Calculated properties

1. InGa3Al2P6 (space group Pm), +1.5% [010] uniaxial strain: HSE06@PBE calculated direct band gap 2.225 eV
2. cubic MgO2: DFT-PBE calculated direct band gap 3.912 eV [experiment: MgO2 (Pa-3): optical gap = 4.41 eV (nanostructure, UV-Vis absorption)]
3. ordered Hf0.25Ti0.75O2 (space group C2/m), applied [100]–[010] shear of +1.5%: DFT (LDA) calculated direct band gap 1.933 eV
4. GaBN2 (space group P3m1): GW (G₀W₀@PBE) calculated direct band gap 4.781 eV
5. WMoS2Se2, sheet: HSE06@PBE calculated direct band gap 2.106 eV
6. SrMnBi2 (space group I-4m2), +0.75% [110] uniaxial strain: B3LYP (remark: doubtful: the step to a band edge, which was taken from another method's bands, may not hold here) calculated direct band gap 1.028 eV
7. beta-K2CO3, +1% [010] uniaxial strain: HSE06@PBE calculated direct band gap 5.882 eV
8. ordered YSc2.5Ga0.5N4 (space group P4/mmm): DFT-HSE06 calculated direct band gap 1.133 eV
9. In2AlN3 (space group P3m1): HSE06@PBE calculated direct band gap 1.152 eV
10. Cd3Zn3S4Se2 (space group P3m1), -3% (0001) biaxial strain, out-of-plane dimension fixed: HSE06@PBE calculated direct band gap 1.537 eV
11. Zr3Ge3N8 (space group C2), -0.5% biaxial strain parallel to (100): B3LYP calculated direct band gap 3.151 eV
12. rutile TiO2: DFT-HSE06 calculated direct band gap 3.406 eV [experiment: smallest direct gap = 3.2 eV (rutile)]
13. YAgSTe (space group Pmm2), -1% biaxial strain parallel to (001): PBE0@PBE calculated direct band gap 1.974 eV
14. ZnO, applied [0001]–[11-20] shear of +5.4%: GW (G₀W₀@PBE) calculated direct band gap 1.577 eV [experiment: unstrained ZnO (hexagonal, P63mc): band gap = 3.3 eV]
15. ordered GaP0.5As0.5 (space group P3m1): HSE06+D3(BJ) calculated direct band gap 1.697 eV [experiment: GaP0.5As0.5 (alloy, F-43m): smallest direct gap = 2.04 eV (polycrystal, 1e+17 carriers per cm³, 300 K, electroreflectance)]
16. ordered BiAsSe0.5S1.5Te, 2D sheet: revPBE calculated direct band gap 0.850 eV
17. Zn3SeTe2 (space group I-4m2), -1.2% uniaxial strain along [001]: mBJ calculated direct band gap 2.380 eV
18. LaCuSbCl (space group R3m): PBEsol0 calculated direct band gap 2.906 eV
19. TiPt2S2Se4, 2D sheet: DFT-HSE06 calculated direct band gap 1.486 eV
20. cubic SrTiO3 (space group Pm-3m): GW (G₀W₀@PBEsol) calculated direct band gap 3.704 eV [experiment: smallest direct gap = 3.75 eV (cubic perovskite, Γ-Γ)]
21. trigonal LiNbO3, uniaxially strained by +1.6% along [0001], zero transverse strain: HSE06@PBE calculated direct band gap 5.446 eV [experiment: unstrained LiNbO3 (R3c): smallest direct gap = 3.8 eV (single crystal, optical absorption)]
22. YScInN3 (space group C2/m): DFT-HSE06 calculated direct band gap 2.621 eV
23. ordered Sn0.5Ge0.5Se (space group Pmc21), +0.75% biaxial strain parallel to (001): r2SCAN+rVV10 calculated direct band gap 1.137 eV
24. Al7PAs6 (space group R3m), uniaxially strained by +2.4% along [0001], zero transverse strain: DFT-PBE calculated direct band gap 1.617 eV
25. ordered SnS0.25Se0.75 (space group P4/mmm), constrained to the Pb4SSe3 lattice: PBE+SOC (remark: doubtful: the gap is so narrow that the bands may be crossed or inverted) calculated direct band gap 0.158 eV [experiment: unstrained SnS0.25Se0.75 (alloy, Pnma): band gap = 0.94 eV (300 K)]
26. AlTaO4 (space group Pbcn), -0.8% biaxial strain in the (010) plane: DFT-PBE calculated direct band gap 3.352 eV
27. Cd3Zn3S5Se (space group P3m1), uniaxially strained by +3% along [11-20], zero transverse strain: DFT-PBEsol calculated direct band gap 1.023 eV
28. hexagonal InGaO3, +1% biaxial strain parallel to (0001): DFT-PBEsol calculated direct band gap 1.668 eV [experiment: unstrained InGaO3 (β-Ga2O3 type, C2/m): band gap = 3.3 eV (approximate)]
29. BaAg2ZrTe4 (space group Cmm2), +1% [100] uniaxial strain: HSE03 calculated direct band gap 2.013 eV
30. SnMgO2 (space group P4mm), at 8 GPa: DFT (LDA) calculated direct band gap 1.509 eV
31. Pb9TiO11 (space group P4), -0.75% biaxial strain in the (001) plane: DFT-HSE06 calculated direct band gap 2.704 eV
32. Li4TiO4 (space group Cmcm): DFT-HSE06 calculated direct band gap 6.517 eV